Computed values

Sc-Rh-Ga compound ScRh$_6$Ga$_5$ (space group C2/m, #12), germanium incorporated on the gallium sublattice (site 3 of 3), 1 of 15 replaced; r2SCAN meta-GGA; length of lattice vector a 4.287 Å; lattice parameter b 12.84 Å; cell parameter along the c axis 6.087 Å; mean dopant-site bond length (CN = 8) 2.568 Å; ΔV/V (per-atom volumes) 0.192 %
SnSe$_3$ (tin selenide) (space group P2$_1$/m, #11); GGA-PBEsol; length of lattice vector a 5.783 Å; lattice parameter b 4.090 Å; cell parameter along the c axis 9.306 Å; theoretical density 5.575 g/cc; ⟨d$_{NN}$⟩ 2.518 Å; lattice parameter β (conventional cell) 105.7 deg
Sc$_3$CP (space group Cmcm, #63), fluorine incorporated on the carbon sublattice, 1 of 6 replaced; r2SCAN meta-GGA; length of lattice vector a 3.545 Å; lattice parameter b 11.04 Å; cell parameter along the c axis 8.496 Å; mean dopant-site bond length (CN = 6) 2.416 Å; ΔV/V (per-atom volumes) -0.100 %
ThCr2Si2-type SrCo$_2$Si$_2$; r2SCAN meta-GGA; length of lattice vector a 3.904 Å; cell parameter along the c axis 10.86 Å [lab value: a = 3.974 Å (powder X-ray diffraction)]